Calculated properties

PET-OMAD-S (machine-learned potential) run on wurtzite InSb, +0.75% strain applied along the [1-100] axis finished: volume = 35 Å³ per atom [expt.: unstrained InSb (F-43m): volume = 33.98 Å³/atom (diffraction)]
DFT-PBE run on Sc2SeTe2, free-standing 2D crystal finished: electron affinity = 4.9 eV
PET-MAD-S 1.6 (machine-learned potential) run on ClIn5S5 (P2_1/m, No. 11), (001)-plane biaxial strain: +2.25%, cell clamped out of plane finished: energy relative to the unstrained cell = 7.087 meV/atom, mean in-plane stress, positive in tension = 1.950 GPa
PW91 run on Nb2Si6Ti (C222, No. 21) finished: volume = 15 Å³ per atom
MACE-MPA-0 (machine-learned potential) run on HfScSi (P6_3/mmc, No. 194) finished: formation energy = -0.5 eV per atom
DFT-PBE run on Al2BIn3N6 (P3m1, No. 156) finished: volume = 13 Å³ per atom
DFT (r2SCAN) run on Ba2O6RuSn (Fm-3m, No. 225) finished: formation energy = -2.2 eV per atom
r²SCAN+rVV10 run on Mo2Zr Laves phase finished: density of states within about 0.2 eV of the Fermi level = 0.513 states/eV per atom